DFT results

[MACE-MPA-0 (machine-learned potential)] Lu₃C₂ (P3̄m1, trigonal): volume = 19.2 Å³/atom
[DFT-PBEsol] Ca₅As₈ (C2/m, monoclinic): volume = 24.7 Å³/atom
[DFT-HSE06] ZrRuAg₂ (I4/mmm, tetragonal): volume = 16.9 Å³/atom
[PET-MAD-S 1.6 (machine-learned potential)] rock-salt zinc monosulfide: volume = 16.2 Å³/atom [measured: ZnS (16-layer polytype, P63mc): volume 19.78 Å³/atom (diffraction)]
[DFT-PBEsol] Pd₃MgIn₂ (P3̄m1, trigonal): volume = 16.6 Å³/atom
[PET-OMAD-S (machine-learned potential)] Cd₂MgS₂Te (P3m1, trigonal): volume = 27.0 Å³/atom
[SCAN] ScPtPd2 (P4/mmm): volume = 15.4 Å³/atom
[DFT-HSE06] Na4BaBi2 (R-3m): volume = 33.2 Å³/atom
[DFT-HSE06] Cs₂Li₂Cd₂Te₃Se (C2, monoclinic): volume = 33.3 Å³/atom
[LAK] Zr4CSb2P (P-3m1): volume = 20.2 Å³/atom
[DFT-r2SCAN] HfMoCu (P4/nmm, tetragonal): volume = 16.1 Å³/atom
[DFT (LDA)] Ru₂CuAl₃ (Cmmm, orthorhombic): volume = 12.8 Å³/atom